First-principles data

Task: estimate the PBEsol result for Pd2TlRbCs2S4 (Cm) ([001], [010] shear strain component = +2.25%) (remark: doubtful).
Answer: ε(0) 15.1

Task: estimate the r2SCAN result for SnIr3Ti3Li3Si2 (Imm2) (+0.75% isotropic strain within the (100) plane).
Answer: strain energy E_s 1.690 meV/atom and half-trace of the in-plane stress tensor (compression negative) 2.548 GPa

Task: estimate the PBEsol result for Cd4ZnS3Se2 (Imm2).
Answer: heat of formation -0.63 eV per atom

Task: estimate the LDA result for intermetallic ScCo2Pb (Fm-3m) (remark: without LO-TO splitting).
Answer: highest phonon wavenumber at q = 0 (without LO–TO splitting) 250 1/cm

Task: estimate the WC result for intermetallic LaCu4In (Cmmm).
Answer: calculated band gap 0.00 eV

Task: estimate the HSE06 result for gallium antimonate (GaSbO4) (P2/c).
Answer: mean bond length between the Sb site and its 6 nearest neighbours 1.988 Å

Q: What does PET-OMat-S (machine-learned potential) give for Al4PAsSb2 (P3m1)?
A: The lowest optical-branch frequency at the BZ center (negative for an imaginary mode) is 40.47 1/cm, the lattice thermal conductivity at room temperature, averaged over x, y and z is 19.28 W/m·K, the lattice thermal conductivity perpendicular to the c axis at room temperature is 23.06 W/m·K, the κ_L along the c axis at room temperature is 11.74 W/m·K and the direction-averaged lattice contribution to the thermal conductivity at room temperature with every element isotopically pure is 19.45 W/m·K.

Task: estimate the HSE06 result for ZnCd4Se2Te3 (R3m).
Answer: m_e* 0.11 mₑ

Task: estimate the HSE06 result for post-perovskite MgGeO3 (Cmcm) (+1% biaxial strain in the (010) plane).
Answer: calculated band gap 4.53 eV
In the lab, unstrained MgGeO3 (Pbca) shows an optical gap of 5.68 eV (polycrystal, 295 K, diffuse reflectance).

Q: What does HSE06 give for zinc platinum silicide (ZnPt2Si2) (C2/m)?
A: The average volume per atom is 16.0 Å³ per atom.

Q: What does r2SCAN give for chalcopyrite copper indium ditelluride (-1% uniaxial deformation along [100])?
A: The calculated direct gap E_g,dir is 0.406 eV.
Experiment gives unstrained CuInTe2 (I-42d) a band gap of 0.95 eV.

Q: What does PET-OMat-S (machine-learned potential) give for ScRbGeBr3Cl3 (P1)?
A: The K_0 is 13 GPa.

Q: What does r2SCAN give for silver indium aluminum selenide (AgIn4AlSe8) (P-42m)?
A: The heat of formation is -0.70 eV per atom.

Task: estimate the MACE-MPA-0 (machine-learned potential) result for barium strontium tantalum oxide (BaSrTa2O6) (P4/mmm) ([001], [110] shear strain component = +3.6%).
Answer: strain energy E_s 2.877 meV/atom and stress in shear 1.872 GPa

Q: What does PBEsol+DMFT give for V6SiAs (Pm-3)?
A: The largest persistent d-electron local moment in the paramagnet is 0.205 μB, the max. instantaneous d moment is 1.864 μB and the m*/m_band is 1.273.

Q: What does r²SCAN+rVV10 give for WVS2Se2 (Cm)?
A: The heat of formation is -0.86 eV per atom.